Task: estimate the RPBE result for 2H-SiC (P6₃mc, hexagonal) (+2.25% shear strain between [0001] and [11-20]).
Answer: calculated bandgap energy 2.38 eV
Measurements on unstrained SiC (2H, P63mc) find a band gap of 3.2 eV.

Task: estimate the HSEsol result for delafossite CuGaO₂ (+3.6% uniaxial strain along [0001], other dimensions held).
Answer: calculated bandgap energy 2.11 eV
When unstrained CuGaO2 (R-3m) is measured, the band gap is 2.55 eV (powder, optical absorption).

Q: What does HSE06 give for coloradoite (HgTe) (at 4 GPa)?
A: The calculated bandgap energy is 0.15 eV.
Experimentally, HgTe (F-43m) at ambient pressure has a band gap of 0.0 eV (300 K).

Q: What does PBE give for Al1 P1 (F4̄3m, cubic) (on the lattice of AlAs)?
A: The calculated bandgap energy is 1.79 eV.
When unstrained Al1 P1 (F-43m) is measured, the band gap is 2.45 eV (300 K, indirect absorption edge).

Task: estimate the PBE result for ordered Hg₀.₅Cd₀.₅Se (R3m, rhombohedral) (on the lattice of HgZnSe2).
Answer: calculated bandgap energy 0.00 eV

Task: estimate the HSE06 result for ordered Ga₀.₅Al₀.₅P₀.₅Sb₀.₅ (Pmm2, orthorhombic) (-2.4% uniaxial strain along [010]).
Answer: calculated bandgap energy 0.80 eV

Task: estimate the HSE06@PBE result for In2AlSb3 (I-4m2).
Answer: calculated bandgap energy 0.87 eV

Task: estimate the LDA result for argutite (GeO₂).
Answer: calculated bandgap energy 1.50 eV
Experimentally, it has a band gap of 4.6 eV (rutile, single crystal, spectroscopic ellipsometry).

Task: estimate the PBEsol result for ordered Ge₀.₅Si₀.₅C (R3m, rhombohedral) (+2.4% biaxial strain in the (0001) plane).
Answer: calculated bandgap energy 0.54 eV

Task: estimate the r2SCAN result for Si.
Answer: calculated bandgap energy 0.71 eV
Measurements on it find a band gap of 1.1 eV (crystalline).

Task: estimate the PBEsol result for Al1 Ba1 Ge1 H1 (P3m1, trigonal) (+0.8% uniaxial strain along [0001]).
Answer: calculated bandgap energy 0.67 eV

Task: estimate the HSE06@PBE result for ordered Ga₀.₅Al₀.₅N (P3m1, trigonal).
Answer: calculated bandgap energy 4.21 eV

Q: What does PBEsol give for Ag1 Al6 (R3̄, rhombohedral)?
A: The calculated bandgap energy is 0.00 eV.

Q: What does GLLB-SC give for rock-salt RbI (Fm-3m) (at 1 GPa)?
A: The calculated bandgap energy is 7.41 eV.
Experimentally, RbI (rocksalt, Fm-3m) at ambient pressure has a band gap of 6.1 eV.

Task: estimate the HSE06@PBE result for rock-salt BaTe (Fm-3m) (+2% biaxial strain in the (110) plane, other dimensions held).
Answer: calculated bandgap energy 2.21 eV

Task: estimate the PBE0@PBE result for Ga1 N2 Y1 (P4̄m2, tetragonal) (-2% biaxial strain in the (001) plane).
Answer: calculated bandgap energy 2.36 eV